According to HSE12s, ordered In₀.₅Ga₀.₅N [R3̄m, No. 166] (at 6 GPa) has a computed E_g of 2.07 eV. Measurements on In0.5Ga0.5N (alloy, wurtzite, P63mc) find a band gap of 1.75 eV (film, 295 K, optical absorption).